Measurements on BP (F-43m) find a volume of 11.77 Å³/atom (diffraction). With optB88-vdW, we obtain for zinc blende boron phosphide an atomic volume of 12 Å³ per atom.
In the lab, BeSiN2 (Pna21) shows a volume of 8.36 Å³/atom (diffraction). With HSEsol, we obtain for orthorhombic beryllium silicon nitride an atomic volume of 8 Å³ per atom.
When BeI2 (I41/acd) is measured, the volume is 33.01 Å³/atom (diffraction). With HSE06+D3, we obtain for BeI2 (space group I41/acd) an atomic volume of 31 Å³ per atom.
In the lab, AlOCl (Pmmn) shows a volume of 16.71 Å³/atom (diffraction). With optB86b-vdW, we obtain for aluminum oxychloride (space group Pmmn, #59) an atomic volume of 15 Å³ per atom.
With PBE+U, we obtain for mercury chromium selenide (space group Fd-3m, #227) an atomic volume of 24 Å³ per atom.
As measured, UO (Fm-3m) has a volume of 14.89 Å³/atom (diffraction). Calculations on rock salt uranium monoxide with revTPSS yield an atomic volume of 14 Å³ per atom.
Calculations on B20 PtAl with AM05 yield an atomic volume of 14 Å³ per atom.
Calculations on CdI2-type manganese(II) iodide with BEEF-vdW yield an atomic volume of 37 Å³ per atom.
Experimentally, SrMg3SiN4 (I41/a) has a volume of 12.40 Å³/atom (293 K, diffraction). With rVV10, we obtain for SrMg3SiN4 (space group I4_1/a, #88) an atomic volume of 13 Å³ per atom.
In the lab, PbB4O7 (Pmn21) shows a volume of 8.58 Å³/atom (293 K, diffraction). With r2SCAN, we obtain for PbB4O7 (space group Pmn21) an atomic volume of 9 Å³ per atom.
In experiments on Ba3Tb2P4S16 (Pbcn), the volume is 24.74 Å³/atom (293 K, diffraction). With r²SCAN+D3, we obtain for Ba3Tb2P4S16 (space group Pbcn, #60) an atomic volume of 25 Å³ per atom.
With B3LYP, we obtain for YNiAl (space group P-62m, #189) an atomic volume of 19 Å³ per atom.